{"compound": "α-strontium metasilicate", "system": "S_{O} center (site 4 of 5), 1 in 18", "method": "DD-RSH-CAM", "calculated largest spacing between adjacent energy levels near the Fermi level [eV]": 7.654, "calculated energy of the lowest unoccupied state relative to the highest occupied state [eV]": 7.654}
{"compound": "zinc-blende ZnSe", "space_group": "F-43m", "system": "C substituting for Se, 12.5% C", "method": "DFT-r2SCAN", "calculated largest spacing between adjacent energy levels near the Fermi level [eV]": 1.846, "calculated energy of the lowest unoccupied state relative to the highest occupied state [eV]": 0.000, "measured": "undoped ZnSe (cubic, F-43m): band gap = 2.67 eV (300 K)"}
{"compound": "GdBiO₃", "space_group": "Cm, #8", "method": "DFT-HSE06", "calculated largest spacing between adjacent energy levels near the Fermi level [eV]": 4.143, "calculated energy of the lowest unoccupied state relative to the highest occupied state [eV]": 4.143, "largest atomic spin magnetic moment [μB]": 6.922, "measured": "GdBiO3 (fluorite-type cubic, Fm-3m): band gap = 2.25 eV (powder, UV-Vis diffuse reflectance)"}
{"compound": "W₂Mo₂SSe₇", "space_group": "P3m1, #156", "method": "r2SCAN+rVV10", "calculated largest spacing between adjacent energy levels near the Fermi level [eV]": 0.612, "calculated energy of the lowest unoccupied state relative to the highest occupied state [eV]": 0.612}
{"compound": "KCdCO₃F", "space_group": "P6̄c2, #188", "system": "Ba_{K} center, 1 in 6", "method": "SCAN+rVV10", "calculated largest spacing between adjacent energy levels near the Fermi level [eV]": 3.275, "calculated energy of the lowest unoccupied state relative to the highest occupied state [eV]": 0.000, "measured": "undoped KCdCO3F (P-6m2): optical gap = 5.46 eV (powder, UV-vis diffuse reflectance)"}
{"compound": "silver aluminum telluride (AgAlTe₂)", "space_group": "I4̄2d, #122", "system": "Ge_{Te} center, 1 in 16", "method": "DFT-HSE06", "calculated largest spacing between adjacent energy levels near the Fermi level [eV]": 1.098, "calculated energy of the lowest unoccupied state relative to the highest occupied state [eV]": 0.949, "measured": "undoped AgAlTe2 (chalcopyrite, I-42d): band gap = 2.35 eV"}
{"compound": "NiWO4", "space_group": "P2/c", "method": "AM05", "remark": "not the ground state; doubtful", "calculated largest spacing between adjacent energy levels near the Fermi level [eV]": 0.300, "measured": "band gap = 3.0 eV (monoclinic wolframite, powder, 300 K, optical absorption)"}
{"compound": "Y₃Sc₄InN₈", "space_group": "Cm, #8", "method": "DFT-HSE06", "calculated largest spacing between adjacent energy levels near the Fermi level [eV]": 1.453, "calculated energy of the lowest unoccupied state relative to the highest occupied state [eV]": 1.453}
{"compound": "Fr₂BeSe₂", "space_group": "Ibam, #72", "system": "Al_{Be} center, 1 in 6", "method": "DFT-HSE06", "calculated largest spacing between adjacent energy levels near the Fermi level [eV]": 2.454, "calculated energy of the lowest unoccupied state relative to the highest occupied state [eV]": 0.000}
{"compound": "VNCl4", "space_group": "P-1", "method": "LC-ωPBE", "calculated largest spacing between adjacent energy levels near the Fermi level [eV]": 8.027, "calculated energy of the lowest unoccupied state relative to the highest occupied state [eV]": 8.027}
{"compound": "BaCu₃O₄", "space_group": "Cmmm, #65", "system": "Rb_{Ba} center, 1 in 4", "method": "DFT-HSE06", "remark": "doubtful", "calculated largest spacing between adjacent energy levels near the Fermi level [eV]": 1.986, "calculated energy of the lowest unoccupied state relative to the highest occupied state [eV]": 0.000, "net μ_spin per cell [μB]": 3, "largest atomic spin magnetic moment [μB]": 0.625}
{"compound": "zircon lutetium orthovanadate", "system": "Y_{Lu} center, 1 in 6", "method": "DFT-PBEsol", "calculated largest spacing between adjacent energy levels near the Fermi level [eV]": 2.916, "calculated energy of the lowest unoccupied state relative to the highest occupied state [eV]": 2.916, "measured": "undoped LuVO4 (I41/amd): band gap = 3.76 eV (optical absorption)"}
{"compound": "CaMgVO₄F", "space_group": "C2/c, #15", "system": "Sr_{Ca} center, 1 in 4", "method": "r2SCAN+D3(BJ)", "calculated largest spacing between adjacent energy levels near the Fermi level [eV]": 4.216, "calculated energy of the lowest unoccupied state relative to the highest occupied state [eV]": 4.216}
{"compound": "rhenium trichloride (ReCl₃)", "space_group": "R3̄m, #166", "method": "HISS", "remark": "doubtful: a missing or small moment may come from starting with too little spin, or none", "calculated largest spacing between adjacent energy levels near the Fermi level [eV]": 1.590, "calculated energy of the lowest unoccupied state relative to the highest occupied state [eV]": 1.590}
{"compound": "silicon (Si)", "space_group": "P2₁/m, #11", "method": "RS-DDH", "calculated largest spacing between adjacent energy levels near the Fermi level [eV]": 1.264, "calculated energy of the lowest unoccupied state relative to the highest occupied state [eV]": 1.264, "measured": "Si (cubic, Fd-3m): band gap = 1.11 eV"}
{"compound": "Ga₃Al₂N₄P", "space_group": "Cm, #8", "method": "DFT-HSE06", "calculated largest spacing between adjacent energy levels near the Fermi level [eV]": 1.264, "calculated energy of the lowest unoccupied state relative to the highest occupied state [eV]": 1.264}
{"compound": "zinc metasilicate (ZnSiO₃)", "space_group": "Ibam, #72", "method": "DFT-HSE06", "calculated largest spacing between adjacent energy levels near the Fermi level [eV]": 5.388, "calculated energy of the lowest unoccupied state relative to the highest occupied state [eV]": 5.388}
{"compound": "CuZn₃InS₅", "space_group": "P1, #1", "system": "Cl_{S} center (site 2 of 10), 10% Cl", "method": "SCAN0", "remark": "doubtful: a hybrid seldom loses a moment, so this one has probably kept a false state from its start", "calculated largest spacing between adjacent energy levels near the Fermi level [eV]": 1.406, "calculated energy of the lowest unoccupied state relative to the highest occupied state [eV]": 0.000, "net μ_spin per cell [μB]": 0.000, "largest atomic spin magnetic moment [μB]": 0.000}
{"compound": "stannite Cu2ZnGeS4", "space_group": "I-42m", "system": "Bi substituting for Ge, 1 in 4", "method": "WC", "calculated largest spacing between adjacent energy levels near the Fermi level [eV]": 0.332, "calculated energy of the lowest unoccupied state relative to the highest occupied state [eV]": 0.000, "measured": "undoped Cu2ZnGeS4 (stannite, I-42m): band gap = 2.25 eV (300 K, direct)"}
{"compound": "hexagonal BaTiO3", "space_group": "P63/mmc", "system": "Bi substituting for Ti (site 1 of 2), 1 in 6", "method": "DFT-HSE06", "calculated largest spacing between adjacent energy levels near the Fermi level [eV]": 0.980, "calculated energy of the lowest unoccupied state relative to the highest occupied state [eV]": 0.827, "net μ_spin per cell [μB]": 1, "largest atomic spin magnetic moment [μB]": 0.229, "measured": "undoped BaTiO3 (tetragonal, P4mm): band gap = 3.3 eV"}
{"compound": "iodine monochloride (ICl)", "space_group": "Cm, #8", "system": "Br_{Cl} center (2-fold site), 1 in 16", "method": "r2SCAN+D3(BJ)", "calculated largest spacing between adjacent energy levels near the Fermi level [eV]": 2.090, "calculated energy of the lowest unoccupied state relative to the highest occupied state [eV]": 2.090}
{"compound": "Zn₈S₅Se₃", "space_group": "Pmm2, #25", "system": "Li_{Zn} center (site 4 of 5), 1 in 16", "method": "DFT-HSE06", "calculated largest spacing between adjacent energy levels near the Fermi level [eV]": 2.896, "calculated energy of the lowest unoccupied state relative to the highest occupied state [eV]": 0.000}
{"compound": "wurtzite indium antimonide", "system": "Cl_{Sb} center, 1 in 24", "method": "DFT-HSE06", "remark": "doubtful", "calculated largest spacing between adjacent energy levels near the Fermi level [eV]": 0.334, "measured": "undoped InSb (zinc blende, F-43m): band gap = 0.24 eV"}
{"compound": "SrSnS₃", "space_group": "R3̄, #148", "system": "vanadium substitutional on Sn, 1 in 6", "method": "r2SCAN+D3(BJ)", "calculated largest spacing between adjacent energy levels near the Fermi level [eV]": 0.622, "calculated energy of the lowest unoccupied state relative to the highest occupied state [eV]": 0.622}